First-principles data

DFT-HSE06 predicts that Y2Se3 [P-3m1] has a computed band gap of 1.79 eV.
RS-DDH predicts that Cs4Ca2Cl4IBr3 [Amm2] (-0.5% uniaxial strain along [010]) has a computed band gap of 6.88 eV.
HSE06+D3(BJ) gives VSn2Se6 [C2/m] (+2% strain applied along the [010] axis) a computed band gap of 0.00 eV.
HSE12s gives K2TeI6 [R-3] a computed band gap of 2.22 eV. As measured, K2TeI6 (P21/c) has an optical gap of 1.38 eV (optical).
DFT-PBEsol gives PbMgSSe [R3m] (P = 2 GPa) (remark: doubtful: the gap is so narrow that the bands may be crossed or inverted) a computed band gap of 0.03 eV.
HSE06+D3(BJ) gives Lu2SeO5 [Aem2] a computed band gap of 4.64 eV.
DFT-PBEsol predicts that CaCu2O2 [I41/amd] has a computed band gap of 1.37 eV.
DFT-PBEsol predicts that rocksalt YSe [Fm-3m] (+1.6% strain applied along the [001] axis) has a computed band gap of 0.00 eV. In the lab, unstrained YSe (Fm-3m) shows a band gap of 0 eV (a metal, no gap).
LDA+U gives Na2ThF6 [Immm] a computed band gap of 6.45 eV.
DFT-HSE06 predicts that B1 BeO has a computed band gap of 10.37 eV. Measurements on BeO (wurtzite, P63mc) find a band gap of 10.6 eV.
DFT-HSE06 gives SrCu2SiS4 [I-42m] a computed band gap of 2.54 eV. As measured, SrCu2SiS4 (trigonal) has a band gap of 3.04 eV.
DFT-HSE06 predicts that CoCu2Al3 [P-3m1] has a computed band gap of 0.00 eV.
HISS gives ZrHfSe2Te2 [P2/m] (+1.5% strain applied along the [100] axis) a computed band gap of 0.20 eV.
DFT (LDA) predicts that Sc3As2Se [P-3m1] (+1.5% strain applied along the [11-20] axis) has a computed band gap of 0.00 eV.
DFT-HSE06 gives Sc6AlGaO2 [Fmmm] (-0.5% uniaxial strain along [010]) a computed band gap of 0.00 eV.
DFT-HSE06 gives In3AlN2P2 [Cm] a computed band gap of 0.00 eV.
HISS gives HfZrB4 [P6/mmm] (-1% (10-10) biaxial strain) a computed band gap of 0.00 eV.
DFT-PBEsol predicts that Chevrel-phase Mo3Te4 (-0.8% (11-20) biaxial strain) has a computed band gap of 0.00 eV. As measured, unstrained Mo3Te4 (hR15, R-3) has a band gap of 0 eV (a metal, no gap).
DFT-HSE06 gives Al2CrTeO8 [Cmmm] a computed band gap of 2.06 eV.
DFT-PBEsol predicts that Cd7STe6 [R3m] (-0.5% biaxial strain in the (0001) plane) has a computed band gap of 0.31 eV.
DFT-r2SCAN predicts that wolframite InTaO4 [P2/c] has a computed band gap of 4.21 eV.
OFR2 predicts that Na2ScRuO6 [I4/mmm] has a computed band gap of 0.00 eV.
DFT-HSE06 gives Ca2PtRhSi2 [P21/m] (+1.5% biaxial strain in the (001) plane) a computed band gap of 0.00 eV.
DFT-PBEsol predicts that Sc5AlGaN7 [R3m] (remark: doubtful: the gap is so narrow that the bands may be crossed or inverted) has a computed band gap of 0.12 eV.
HSE03 gives AgInTeSe [C2] a computed band gap of 0.80 eV.
DFT-PBEsol gives Ag2Sn2Te3 [P21/c] a computed band gap of 0.00 eV.
PBE0 predicts that BaSr3O3 [Imm2] (+0.5% (001) biaxial strain) has a computed band gap of 1.21 eV.
rev-vdW-DF2 predicts that Nb2MoWS6Se2 [P1] (-2% (001) biaxial strain) has a computed band gap of 0.00 eV.
HSE06@PBE gives Pb2ZnWO6 [Fm-3m] (fixed Ba2ZnWO6 cell) a computed band gap of 3.85 eV.
vdW-DF2 gives MgZrNi2 [P4/mmm] (P4/mmm configuration, 67% heteroatomic pairs) a computed band gap of 0.00 eV.
DFT (LDA) predicts that FeS6F2 [P-1] (ferromagnetic (100) planes stacked antiferromagnetically) has a computed band gap of 0.41 eV.
DFT-r2SCAN gives Au7In2Ga2 [C2/m] a computed band gap of 0.00 eV.